Task: estimate the vdW-DF result for CrSi₂V (space group P2₁, no. 4).
Answer: B0 166 GPa

In the lab, unstrained SiC (3C, F-43m) shows a smallest direct gap of 6.0 eV (298 K).
Q: What does B3LYP give for zinc-blende carborundum (+1% biaxial strain parallel to (001))?
A: The theoretical minimum vertical band gap is 6.363 eV.

Experiment gives HgS (F-43m) a volume of 25.05 Å³/atom (diffraction).
Task: estimate the Stillinger-Weber (force field) result for mercury(II) sulfide (HgS) (space group P6₃mc, no. 186).
Answer: V/N 25.1 A^3/atom

Q: What does PET-OMAD-S (machine-learned potential) give for Pb₂S₂SeSn (space group P3m1, no. 156)?
A: The V/N is 25.9 A^3/atom.